According to r²SCAN, CoPS (P2/m) has a volume per atom of 13.5 Å3/atom.
According to r²SCAN, CaSiF6 (R-3) has a volume per atom of 13.5 Å3/atom.
According to r²SCAN, Li2AuAl intermetallic (No. 216) has a volume per atom of 14.7 Å3/atom.
According to vdW-DF-cx, SrPbS2 (strontium lead sulfide) (No. 123) has a magnetic moment per atom of 0.00 μ_B/atom.
According to HSE06, bismuth orthoniobate (No. 13) (remark: without LO-TO splitting) has a highest optical phonon frequency at Γ of 761 cm⁻¹. Experimentally, BiNbO4 (Pnna) has a highest zone-centre phonon of 894 cm⁻¹ (powder, Raman scattering at room temperature).
At the r²SCAN level, ordered NiGa0.5Al0.5 (No. 225) shows a volume per atom of 11.8 Å3/atom.
At the HSE06 level, barium metaborate (No. 161) shows a magnetic moment per atom of 0.00 μ_B/atom.
According to r²SCAN, of the electrons alone, at long wavelengths, Ba2HfZrO6 (Fm-3m) has a refr. index of 2.101 and an optical anisotropy Δn of 0.000.
At the r²SCAN level, AlSbO3 (No. 148) shows a formation energy of -2.38 eV per atom.
At the r²SCAN level, ScBe5 (P6/mmm) shows a volume per atom of 10.4 Å3/atom.
According to r²SCAN+rVV10, rhombohedral sodium metaniobate (No. 161) has a pressure dependence of the mean index of refraction d⟨n⟩/dP of 6.11 10⁻³ per GPa, a maximum stress-optic constant C of 48 per TPa, a maximum acousto-optic figure of merit M_2 for longitudinal waves of 10.88 10⁻¹⁵ s³/kg and a maximum Brillouin figure of merit n⁷p²/(ρv) of 886.2 10⁻⁹ m² s/kg.
According to r²SCAN, calcium fluoride hydride (No. 216) has a total (electronic + ionic) dielectric constant of 8.1.
According to r²SCAN, NaAlSe2 (sodium aluminum selenide) (No. 122) has an energy above the convex hull of competing phases of -61 meV per atom.
At the r²SCAN level, Ca2AuIn intermetallic (No. 225) shows a calculated E_g of 0.00 eV.
According to DD-RSH-CAM, K2VF7 (potassium vanadium fluoride) (No. 67) has a calculated DD-RSH-CAM minimum direct gap minus fundamental gap of 0.00 eV.
According to PBEsol, for the best-conducting or the mean polarisation, Ti2SiC MAX phase (wavelength: 532, thickness: 10) has a lowest plasmon energy (best-conducting or mean polarization) of 17.47 eV.